Computed values

Formula	Space group	System	Method	Remark	Result	experiment
RuCuAl₂	No. 225	-	PET-OMat-S (machine-learned potential)	-	formation energy -0.44 eV/atom	-
CaS2O6	R3	-	HSE06+D3(BJ)	-	volume 16.6 Å³/atom	-
VRu	No. 65	-	PBEsol	-	density 9.599 g/cm³; mean distance to the nearest neighbour 2.571 Å; lattice constant a 5.868 Å; lattice constant b 6.172 Å; lattice constant c 2.904 Å; mean distance from the Ru site to its 13 nearest neighbours 2.709 Å	-
La₃YC₈	No. 71	-	PBEsol	-	density of states within about 0.4 eV of the Fermi level 0.323 states/eV per atom; shear modulus (Hill average) 36.64 GPa; Young's modulus (Hill average) 98.55 GPa; highest zone-centre vibration of the computed cell 1658 cm⁻¹; energy of mixing from YC2 and LaC2 in the I4/mmm structure 23.89 meV/atom; Poisson's ratio (Hill average) 0.345	-
CuMn₂InS₄	No. 121	on the lattice of CuMn2InSe4	B3LYP	-	net magnetic moment 0.00 μB/atom	-
MnFe₂Si	No. 225	+1.6% biaxial strain in the (110) plane	PET-OMat-S (machine-learned potential)	without LO-TO splitting	highest zone-center phonon frequency 347 cm-1	-
Y2PtGe	Amm2	-	PBEsol	-	formation energy -1.10 eV/atom	-
PdGeS4	C2/m	-	r2SCAN+D3(BJ)	-	lowest optical phonon at the zone centre (negative if imaginary) 134.0 cm⁻¹	-
Re3S3Se2Te	P3m1	-	rVV10	-	volume 20.6 Å³/atom	-
AlBN₂	No. 115	at 10 GPa	WC	-	volume 7.8 Å³/atom	-
NbWTiC₃	No. 156	-	RPA@r2SCAN	-	formation energy 0.10 eV/atom	-
GaAl₂P₂As	No. 119	+3% uniaxial strain along [110]	r²SCAN	without LO-TO splitting	highest zone-center phonon frequency 441 cm-1	-
InAl₂P₂As	No. 8	on the lattice of InAl2P2Sb	LDA	-	computed band gap 1.30 eV	-
Si	No. 12	+2% uniaxial strain along [100], other dimensions held	HSE06	-	computed band gap 0.92 eV	unstrained Si (diamond cubic, Fd-3m): band gap = 1.17 eV (0 K, photoluminescence)
TaHfSi	No. 69	-	r²SCAN	-	phonon-limited resistivity at 300 K 28.0 μΩ cm	-
Ga₂O₃	No. 160	-0.5% biaxial strain in the (0001) plane	optB88-vdW	-	volume 10.7 Å³/atom	unstrained Ga2O3 (C2/m): volume = 10.44 Å³/atom (273 K, diffraction)
Ba₂SrZn	No. 99	-	HSE06	-	bulk modulus 13 GPa	-
ScInN₂	No. 115	+1.5% uniaxial strain along [001]	sX-LDA	-	computed band gap 1.83 eV	-
Cd₃Zn₂SeTe₄	No. 119	-	PBEsol	-	formation energy -0.41 eV/atom	-
Na₂CdSiSeTe₃	No. 8	-	PBEsol	-	bulk modulus 23 GPa	-
CsRbTe	No. 216	-	HSE06	-	lowest optical phonon at the zone centre (negative if imaginary) 60.55 cm⁻¹	-
NaAgAu₂Se₂	No. 12	-	r2SCAN+D3(BJ)-ATM	-	mean electron effective mass 0.37 m_e	-
MgLiCuSnSe₄	No. 82	-	rSCAN	doubtful: it includes the strain energy of another functional's geometry	energy of mixing from MgCu2SnSe4 and MgLi2SnSe4 in the I-4 structure 7.835 meV/atom	-
TaMoRu4Rh2	P4/mmm	-	LDA	-	volume 13.8 Å³/atom	-